DFT results

When LuCu2ScO4 [P-3m1] is calculated with DFT (r2SCAN), the volume is 14 Å³ per atom.

We ran DFT (r2SCAN) on Ga11As9Te2 [P3m1] and found that its volume is 24 Å³ per atom.

When BaLa2Au3Si3 [P-6m2] is calculated with DFT (PBE), the volume is 25 Å³ per atom.

When NiAs-type NbS is calculated with DFT (PBE), the volume is 16 Å³ per atom. Experiment gives NbS (P63/mmc) a volume of 15.42 Å³/atom (diffraction).

When Ag3SbS4 [Pmn2_1, orthorhombic] is calculated with DFT (r2SCAN), the volume is 24 Å³ per atom.

We ran rev-vdW-DF2 on CaTiCl6 [P312] and found that its volume is 27 Å³ per atom.

We ran r²SCAN+rVV10 on Cs2CuAuS2 (cesium copper gold sulfide) [C2/m, monoclinic] and found that its volume is 31 Å³ per atom.

When cubic SnWO4 is calculated with DFT (r2SCAN), the volume is 17 Å³ per atom. Experimentally, SnWO4 (Pnna) has a volume of 13.65 Å³/atom (diffraction).

We ran DFT (r2SCAN) on ScNiAs (scandium nickel arsenide) [P-62m, hexagonal] and found that its volume is 15 Å³ per atom.

We ran DFT (r2SCAN) on AlVO4 (aluminum vanadium oxide) [Cmcm, orthorhombic] and found that its volume is 11 Å³ per atom.

We ran r²SCAN+rVV10 on CeMgNi4 intermetallic [F-43m, cubic] and found that its volume is 14 Å³ per atom.

When AlTaO4 (aluminum tantalum oxide) [C2/m, monoclinic] is calculated with DFT (r2SCAN), the volume is 12 Å³ per atom. Experimentally, it has a volume of 11.73 Å³/atom (diffraction).